Task: estimate the GW (G0W0 from PBEsol) result for chalcopyrite AlAgS$_2$ (shear strain of +4.5% between the [110] and [001] directions).
Answer: calculated smallest valence-to-conduction band gap at the same k-point 2.992 eV
Measurements on unstrained AlAgS2 (I-42d) find a band gap of 3.13 eV (single crystal, room-temperature gap).